Calculated properties

Ge2Sc2SeTe4 in Cm was studied in r2SCAN meta-GGA, where its atomic volume equals 28.5 Å3/atom.
In experiments on LuVO4 (I41/amd), the volume is 12.80 Å³/atom (298 K, diffraction). Within DFT (PBE), scheelite lutetium orthovanadate is found to have an atomic volume of 11.5 Å3/atom.
SrPbNiWO6 in F-43m was studied in PET-OMat-S (machine-learned potential), where its atomic volume equals 12.9 Å3/atom.
Sc2CO in R-3m was studied in DFT (PBEsol), where its atomic volume equals 11.7 Å3/atom.
Ta5NbSb2 in P-4m2 was studied in DFT (PBE), where its atomic volume equals 18.6 Å3/atom.
Cd2BiSbGa2S8 in C2 was studied in SevenNet-0 (machine-learned potential), where its atomic volume equals 26.8 Å3/atom.
In3P2Sb in I-4m2 was studied in PET-OMAD-S (machine-learned potential), where its atomic volume equals 28.2 Å3/atom.
TiAlN2 in P3m1 was studied in PET-OMat-S (machine-learned potential), where its atomic volume equals 11.5 Å3/atom.
Ag2Au3Bi in R32 was studied in PET-OMat-S (machine-learned potential), where its atomic volume equals 19.9 Å3/atom.
Within GFN1-xTB (tight binding), Si5Ge2C in P-42m is found to have an atomic volume of 19.3 Å3/atom.
ZnInAlO4 in Imma was studied in DFT (PBEsol), where its atomic volume equals 11.0 Å3/atom.
When InTe (Fm-3m) is measured, the volume is 29.22 Å³/atom (diffraction). InTe in I4/mcm was studied in DFT (PBEsol), where its atomic volume equals 30.5 Å3/atom.